Formula & Space group & System & Theory & Remark & Result & observed \\
\hline
In$_{3}$AlN$_{2}$Sb$_{2}$ & Cm & - & PBEsol & - & average volume per atom 21.9 Å3/atom & - \\
NaAu3HfTe4 & P-43m & - & r²SCAN & - & theoretical band-gap energy 0.83 eV & - \\
Ba$_{2}$CuSi$_{2}$O$_{7}$ & P-42$_{1}$m & under an applied pressure of 2 GPa & r²SCAN & - & average volume per atom 15.0 Å3/atom & Ba2CuSi2O7 (P-421m) at ambient pressure: volume 15.19 Å³/atom (diffraction) \\
NaBiSn2O6 & P4/mmm & - & HSEsol & - & theoretical smallest direct gap 4.333 eV & - \\
SnSi$_{3}$O$_{8}$ & Immm & - & HSE06@PBE & - & theoretical band-gap energy 5.70 eV & - \\
Ca$_{4}$Ag$_{3}$Ge & R-3m & - & PBEsol & - & average volume per atom 23.7 Å3/atom & - \\
HfFeGa$_{2}$ & Cmcm & - & GAM & - & density of states N(E) averaged over approximately E$_{F}$ ± 0.2 eV 0.867 states/eV per atom; spin polarization near the Fermi level -68.73 %; maximum atom-resolved spin moment 2.036 μ_B & - \\
PuOF & P4/nmm & - & HSE06 & - & maximum atom-resolved spin moment 4.425 μ_B & - \\
Sc$_{5}$HfCu$_{4}$ & P4/mmm & - & PBEsol & - & elastic constant C$_{33}$ 140.7 GPa; elastic constant C$_{44}$ 54.14 GPa; Voigt-Reuss-Hill Poisson ratio ν$_{VRH}$ 0.288; longitudinal sound velocity v$_{l}$ (polycrystalline) 4.994 km s⁻¹; v$_{t}$ (polycrystal) 2.724 km s⁻¹; θ$_{D}$ from the mean sound velocity 347.4 K & - \\
Co$_{3}$Cu$_{2}$Ni & C2/m & - & SevenNet-0 (machine-learned potential) & without LO-TO splitting & highest-frequency Γ mode without LO–TO splitting 266 cm^-1 & - \\
Y$_{2}$MnNi$_{4}$As$_{3}$ & P-4m2 & - & r²SCAN & - & density of states N(E) averaged over approximately E$_{F}$ ± 0.2 eV 0.537 states/eV per atom; spin polarization near the Fermi level 11.30 %; maximum atom-resolved spin moment 3.792 μ_B & - \\
Cu$_{4}$STe$_{3}$ & P4mm & - & r²SCAN+rVV10 & - & formation enthalpy -0.12 eV per atom & - \\